Crystal; Symmetry; Case; measured; Method; Remark; Result
MgTaO3; Pm-3m; -; -; MACE-MPA-0 (machine-learned potential); -; wavenumber of the lowest-lying optical phonon at the Brillouin zone centre (negative if imaginary) -205.9 cm-1
wurtzite AlSb; -; -; AlSb (F-43m): volume = 28.86 Å³/atom (diffraction); r²SCAN; -; average volume per atom 29.6 A^3/atom
Sc2InGaO6; R3; +3% uniaxial deformation along [1-100]; -; r²SCAN; -; "lattice parameter c 14.07 angstrom; density 5.330 g/cc; mean nearest-neighbor separation 2.022 angstrom; d_min(Ga–first shell) 1.944 angstrom; longest center-to-vertex distance in the Ga coordination polyhedron 2.140 angstrom; average transverse strain -1.004 %"
ScTaCl8; P2; -; -; PBE+D3(BJ); -; longest center-to-vertex distance in the Ta coordination polyhedron 2.497 angstrom
Cd3MnAs2I2; P3m1; +2% uniaxial strain along [1-100]; -; GGA-PBE; doubtful; "electronic density of states near the Fermi level (within about 0.2 eV) 0.102 states/eV per atom; spin polarization near E_F -42.88 %"
SiGe; P3m1; -; -; GFN1-xTB (tight binding); -; incompressibility 78 GPa
Zr6CoZn; Pm-3; -; -; GGA-PBE; -; electronic density of states near the Fermi level (within about 0.2 eV) 1.405 states/eV per atom
HfPtTe4; P2/m; in the MoPtTe4 lattice; -; DFT-LDA; -; electronic density of states near the Fermi level (within about 0.2 eV) 0.429 states/eV per atom